Simulation summary

1. MgZn3Se4 in P-43m: r2SCANh formation energy -1.04 eV/atom
2. Lu2Ti3O7S2 in P21/m: HSE06 formation energy -3.04 eV/atom
3. Be2GeSiN4 in I-4: r2SCAN formation energy -1.06 eV/atom
4. Li₃AlO₃ in No. 20: r2SCAN formation energy -2.47 eV/atom
5. Fe₁₀Pd₁₇Al₃ in No. 65: r2SCAN formation energy -0.31 eV/atom
6. Ti2W3N6 in P63/mcm, no spin: r2SCAN formation energy -1.06 eV/atom
7. Ni₈Rh₄GeSb₈Te₇ in No. 156: r2SCAN formation energy -0.30 eV/atom
8. CuZn₁₀InS₁₂ in No. 157: r2SCANh formation energy -0.94 eV/atom
9. SrSn₂P₂ in No. 166: r2SCAN+rVV10 formation energy -0.62 eV/atom
10. Y₃₂ON₃₁ in No. 221, nonmagnetic calculation: r2SCAN formation energy -2.01 eV/atom
11. PrYSiO₄Te in No. 57: r2SCAN formation energy -3.15 eV/atom
12. MnFe in No. 221: r2SCAN formation energy 0.13 eV/atom
13. NbSeS in P-3m1: r2SCAN+rVV10 formation energy -1.12 eV/atom
14. Al₂WO₆ in No. 136: HSE06 formation energy -2.66 eV/atom
15. Cs₄Zr₅O₁₂ in No. 164: r2SCAN+rVV10 formation energy -3.15 eV/atom
16. ordered Mg₀.₂Zn₀.₈O in No. 84: r2SCAN+rVV10 formation energy -1.88 eV/atom
17. Cu2Sb in P4/nmm: r2SCAN formation energy 0.03 eV/atom; vs experimental value: formation enthalpy = -12 kJ/mol (thermochemical compilation)
18. Cu₂GeTe₂S in No. 44: r2SCAN formation energy -0.17 eV/atom
19. ordered Hf₀.₇₅Zr₀.₂₅S₂ in No. 166: r2SCAN+rVV10 formation energy -1.79 eV/atom
20. CoNi₃Pt₂ in No. 2: r2SCAN formation energy -0.06 eV/atom
21. Zr₂Si₃Te in No. 63: r2SCAN+rVV10 formation energy -0.80 eV/atom
22. Be₂PN₃ in No. 9: r2SCAN formation energy -1.17 eV/atom
23. Se₆S in No. 5: r2SCAN formation energy 0.01 eV/atom
24. Ba₂₄Ca₄₇Si₃P₄₆ in No. 157: LAK formation energy -1.26 eV/atom